[optB88-vdW] YHBrI (R3m, rhombohedral): calculated widest gap in the density of states around EF = 3.134 eV, calculated gap between the highest occupied and lowest unoccupied levels = 3.134 eV
[HSE06+D3(BJ)] tritin tetraoxide (Sn3O4) (P21/c, monoclinic), Li replacing Sn (Li_Sn) (3-fold site), 8.33% Li substitution: calculated widest gap in the density of states around EF = 1.915 eV, calculated gap between the highest occupied and lowest unoccupied levels = 0.000 eV [observed: Sn3O4 (P21/c): band gap = 2.61 eV (nanostructure, diffuse reflectance)]
[r2SCAN] CaCu3O4 (Cmmm, orthorhombic), S replacing O (S_O), 25% S substitution (remark: doubtful: the moment doesn't fit the electron count, so bands are partly filled on this k-mesh): calculated widest gap in the density of states around EF = 0.224 eV, calculated gap between the highest occupied and lowest unoccupied levels = 0.000 eV
[DSH] K3TaSe2Po2 (Fmm2, orthorhombic): calculated widest gap in the density of states around EF = 2.730 eV, calculated gap between the highest occupied and lowest unoccupied levels = 2.730 eV
[MGGAC] Cd4Zn2S5Te (P3m1, trigonal), Ga replacing Zn (Ga_Zn) (next to 4 S), site fraction 1/6: calculated widest gap in the density of states around EF = 0.888 eV, calculated gap between the highest occupied and lowest unoccupied levels = 0.000 eV
[PBEsol0] RaB2SnO6 (R-3), neutral Sn vacancy, 40-atom cell: calculated widest gap in the density of states around EF = 3.694 eV, net spin magnetization integrated over the cell = 4 μ_B, maximum local spin moment = 0.395 μ_B
[HSE06] Cd2Zn2STe3 (Amm2, orthorhombic), Sb replacing Te (Sb_Te) (site 2 of 2), site fraction 1/12: calculated widest gap in the density of states around EF = 0.639 eV, calculated gap between the highest occupied and lowest unoccupied levels = 0.000 eV
[HSE06] Ga6AsSb5 (C2, monoclinic), Zn replacing Ga (Zn_Ga) (next to 4 Sb), site fraction 1/24: calculated widest gap in the density of states around EF = 0.774 eV, calculated gap between the highest occupied and lowest unoccupied levels = 0.000 eV
[mTASK] AgNCO (Cmcm, orthorhombic), Si replacing O (Si_O), site fraction 1/8: calculated widest gap in the density of states around EF = 0.670 eV, calculated gap between the highest occupied and lowest unoccupied levels = 0.631 eV [observed: undoped AgNCO (Cmcm): optical gap = 4.0 eV (optical)]
[PBEsol+D3(BJ)] Cu2CdSiS4 (Pmn21), Zn substituting for Cd, 1 in 4: calculated widest gap in the density of states around EF = 1.001 eV, calculated gap between the highest occupied and lowest unoccupied levels = 1.001 eV [observed: undoped Cu2CdSiS4 (wurtz-stannite, Pmn21): band gap = 2.45 eV (300 K, indirect)]
[HSE06] CdI2-type hafnium(IV) sulfide, Ir replacing Hf (Ir_Hf), site fraction 1/9: calculated widest gap in the density of states around EF = 1.753 eV, calculated gap between the highest occupied and lowest unoccupied levels = 0.000 eV, net spin magnetization integrated over the cell = 1 μ_B, maximum local spin moment = 0.341 μ_B [observed: undoped HfS2 (1T octahedral layered, P-3m1): band gap = 1.96 eV]
[HSE06] Mn2FeTaO6 (R3, rhombohedral), neutral Mn antisite on the Fe site (Mn_Fe), periodic cell with 40 atoms: calculated widest gap in the density of states around EF = 1.549 eV, calculated gap between the highest occupied and lowest unoccupied levels = 1.549 eV, net spin magnetization integrated over the cell = 21 μ_B, maximum local spin moment = 4.332 μ_B